Computed values

When Ba2HgWO6 [I4/m] is calculated with HSE06, the theoretical VBM–CBM gap is 3.4 eV.

We ran r2SCAN+rVV10 on calcium triphosphide [P-1, no. 2] and found that its theoretical VBM–CBM gap is 0.0 eV.

When K2O6OsRu [Fm-3m, no. 225] is calculated with r2SCAN, the theoretical VBM–CBM gap is 0.0 eV.

When AgAu2F6Lu [P-1, no. 2] is calculated with HSE06, the theoretical VBM–CBM gap is 2.4 eV.

When RbRh4As4 [I4/m] is calculated with r2SCAN+rVV10, the theoretical VBM–CBM gap is 0.0 eV.

We ran HSE06 on LuO4Sb [C2/c, no. 15] and found that its theoretical VBM–CBM gap is 4.0 eV.

When Ni2RbSe2 [I4/mmm, no. 139] is calculated with HSE06, the theoretical VBM–CBM gap is 0.0 eV. When Ni2RbSe2 (I4/mmm) is measured, the band gap is 0 eV (metallic, no gap).

We ran r2SCAN+rVV10 on BaC6 [P6_3/mmc, no. 194] and found that its theoretical VBM–CBM gap is 0.0 eV. As measured, it has a band gap of 0 eV (a metal, no gap).

When LiNbO6U [P2_1/c, no. 14] is calculated with r2SCAN, the theoretical VBM–CBM gap is 2.3 eV.

We ran GW (G₀W₀@r2SCAN) on CaGeSr [Pnma, no. 62] (start: r²SCAN) and found that its theoretical VBM–CBM gap is 1.0 eV.

When SrBiO2I [Cmcm] is calculated with DD-r2SCANH with spin-orbit coupling, the theoretical VBM–CBM gap is 4.5 eV.

We ran DD-r2SCANH with spin-orbit coupling on CsInCl3 [Fm-3m] and found that its theoretical VBM–CBM gap is 2.9 eV. In experiments on CsInCl3 (charge-ordered distorted double perovskite, I4/m), the optical gap is 2.9 eV (300 K, optical absorbance in diamond anvil cell).